First-principles data

Q: What does r2SCAN+rVV10 give for NaAg2BiCl6 (sodium silver bismuth chloride) (space group R-3)?
A: The calculated electronic band gap is 3.48 eV.

Q: What does r2SCAN+rVV10 give for Cu2Al2SeS3 (space group C2)?
A: The heat of formation is -0.91 eV per atom.

When BaCO3 (witherite, Pnma) is measured, the density is 4.29 g/cm³ (specific gravity).
Q: What does DFT-r2SCAN give for BaCO3 (space group R3m)?
A: The density is 4.38 g/cc, the energy relative to the most stable decomposition products is 21 meV atom⁻¹ and the cohesive energy of the solid is 6.06 eV per atom.

Task: estimate the VASP (PBEsol with hybrid band edges) result for MoS2 grown at 675 °C (anion share 1) with P at a doping level of 10^15.7 cm⁻³.
Answer: log₁₀ of the hole density in cm⁻³ 15.08, E_A − E_V 0.250 eV and supersaturation Δμ 0.753 eV

Q: What does our DFT code (PBEsol) give for Ge: the Ge(001) surface with 3 O and 1 P added, structure 981a0e?
A: The E − E_initial is -0.50 eV.

Q: What does r2SCAN+rVV10 give for NpO3F (space group Cmcm)?
A: The magnetization M is 0.00 Bohr magnetons per atom.

Q: What does r2SCAN+rVV10 give for LiInO2 (space group Pna21)?
A: The magnetization M is 0.00 Bohr magnetons per atom.

Task: estimate the DFT code (PBEsol) result for Si: silicon with 2 Si and 1 Sn added, structure 3508f2.
Answer: E − E_initial 0.11 eV

Task: estimate the r2SCAN+rVV10 result for Ba2SnP2 (barium tin phosphide) (space group Pnma).
Answer: density 4.35 g/cc, energy relative to the most stable decomposition products 86 meV atom⁻¹ and cohesive energy of the solid 3.97 eV per atom

Q: What does DFT-r2SCAN give for ZrSb (zirconium antimonide) (space group P213)?
A: The magnetization M is 0.00 Bohr magnetons per atom.

Experimentally, CrAlGe (TiSi2 type, orthorhombic, Fddd) has a saturation moment per atom of 0.138 μB (5 K, Arrott plot).
Q: What does DFT-r2SCAN give for CrAlGe (chromium aluminum germanide) (space group Fdd2)?
A: The highest magnetic moment on any atom is 2.71 μ_B, the magnetization is 0.00 T, the absolute DOS spin polarization at E_F is 0.0 % and the ferromagnetic stabilization energy relative to the lowest competing magnetic order is -65 meV per magnetic atom.

Task: estimate the r2SCAN+rVV10 result for ordered Hg0.4Cd0.6Cl2 (space group R-3m).
Answer: calculated electronic band gap 2.78 eV

Q: What does DFT-HSE06 give for Ca3AlP3 (space group Pnma)?
A: The calculated electronic band gap is 1.56 eV.

Experimentally, LaF3 (P-3c1) has a volume of 13.69 Å³/atom (diffraction).
Task: estimate the r2SCAN+rVV10 result for LaF3 (lanthanum fluoride) (space group P-3c1).
Answer: V/N 13.5 Å³ per atom

Task: estimate the VASP (r2SCAN) result for mercury-doped InP (dopant concentration 1×10¹⁶/cm³, strain −0.08%) (remark: the next with an even envelope).
Answer: ΔE to the next level 3.26 meV

Q: What does r2SCAN+rVV10 give for RaCuN (space group P42/mmc)?
A: The density is 8.20 g/cc, the energy relative to the most stable decomposition products is 134 meV atom⁻¹, the cohesive energy of the solid is 3.79 eV per atom and the total density of states (TDOS) at E_F is 0.21 per eV per atom.